First-principles data

BiS3Sb in Cm | PBE+D3(BJ) | calculated band gap Eg 0.67 eV
AsGaN4Y2 in Pm | HSE06@PBE | calculated band gap Eg 1.00 eV
HfO2 in P42/nmc, +1.6% uniaxial strain along [100], other dimensions held | B3LYP | calculated band gap Eg 6.52 eV [observed: unstrained HfO2 (monoclinic, P21/c): band gap = 5.8 eV]
Mg3Hg2ZnSe6 in P3m1 | HSE06+D3(BJ) | calculated band gap Eg 1.32 eV
Al2Cs2O3S in R-3m, under biaxial strain of +1.5% in the (0001) plane, other dimensions fixed | HSE06@PBE | calculated band gap Eg 4.43 eV
Si6TaWZr in P2, uniaxial [010] strain of +1.5%, laterally clamped | PBEsol | calculated band gap Eg 0.00 eV
β-N4Sn3 in P63/m | PBE+D3(BJ) (remark: doubtful: the gap is so narrow that the bands may be crossed or inverted) | calculated band gap Eg 0.03 eV [observed: N4Sn3 (Fd-3m): band gap = 1.6 eV (powder, soft X-ray absorption and emission spectroscopy)]
GeSnO4 in Cmmm | r²SCAN | calculated band gap Eg 1.65 eV
As2BaCa2 in P-3m1 | HSE06@PBE | calculated band gap Eg 2.08 eV
Ir4GeSi in P-6m2, at 6 GPa | r²SCAN | calculated band gap Eg 0.00 eV
HfIn8O16Si in P-1, external pressure of 6 GPa | PBE0@PBE | calculated band gap Eg 3.78 eV
CuCr2O4 in Fd-3m | LDA | calculated band gap Eg 0.00 eV